Calculated properties

Ca2AgAl4Si3 (P-4m2) by DFT (r2SCAN) → mean imaginary part of the interband dielectric function from 800 to 2500 nm 24
Cs2CrI2Cl2 (Cmce) by r2SCAN+U+rVV10 → electron band mass 3.40 m₀
Ca2NpF8 (I4/mmm) by DFT (r2SCAN) → computed E_g^dir 1.75 eV, computed band gap in the presence of spin-orbit coupling 1.55 eV
YCr2MoO6 (R3) by r2SCAN+U → shortest Cr–O distance 1.96 angstrom, shortest Mo–O distance 2.12 angstrom, shortest Y–O distance 2.19 angstrom
Ni3Sn4 (R-3m) by DFT (r2SCAN) → formation energy -0.17 eV atom⁻¹ [measured: Ni3Sn4 (C2/m): formation enthalpy -177.3 kJ/mol]
ScAu (P21/m) by DFT (r2SCAN) → real dielectric function ε_1(633 nm) -7.9, ε″(633 nm) 14
NaGa4 (I4/mmm) by DFT (r2SCAN) → mean imaginary part of the interband dielectric function from 800 to 2500 nm 18
NaHS3 (P21) by DFT (r2SCAN) → average volume of sodium atoms by Bader partitioning 10.0 Å3, average volume of hydrogen atoms by Bader partitioning 4.5 Å3, average volume of sulfur atoms by Bader partitioning 28.0 Å3
La8CoRh2Pt (P2/m) by DFT (r2SCAN) → mean net atomic charge of La from Bader analysis 1.04 e, mean net atomic charge of Co from Bader analysis -1.86 e, mean net atomic charge of Rh from Bader analysis -2.11 e, mean net atomic charge of Pt from Bader analysis -2.22 e
ScRh3Ga2 (P-3m1) by DFT (r2SCAN) → mean imaginary part of the interband dielectric function from 800 to 2500 nm 24
Ca2MgZn4Ga3 (P-4m2) by DFT (r2SCAN) → L* 78, CIELAB red-green coordinate a* -5, CIE 1976 b* coordinate -3, colour coordinate C* (CIELAB) 6
Sc4Bi2N (I4/mmm) by DFT (r2SCAN) → size of the spin moment per scandium atom with spin-orbit interaction included 0.21 μ_B, total spin mag. moment incl. SO coupling 1.71 μB per formula unit
LaZn2 (P63/mmc) by DFT (r2SCAN) → unscreened free-carrier plasma energy ħω_p 3.70 eV, minimum unscreened ħω_p over polarizations 3.34 eV, lowest volume plasmon energy E_p 12.05 eV, −Re(ε)/Im(ε) at a wavelength of 633 nm 0.39, solar absorptivity of the opaque material 32 %, VLT (10 nm film) 16 %
Sc2CuSb (Amm2) by DFT (r2SCAN) → imaginary part of the interband dielectric function at 3 eV 11, imaginary part of the interband dielectric function at 5 eV 11
Ac2GeI2 (R-3m) by r2SCAN+rVV10 shifted to the HSE06 gap → computed optical absorption onset relative to E_g 0.01 eV, E_onset (direct absorption, α = 10/μm) 0.91 eV, direct optical absorption coefficient α at λ = 589 nm 20 per μm, η_max of an ideal 0.5 μm thick solar cell (direct transitions only) 28.2 %
YCoW2O8 (P2) by hybrid DFT (HSE06) → computed E_g^dir 1.46 eV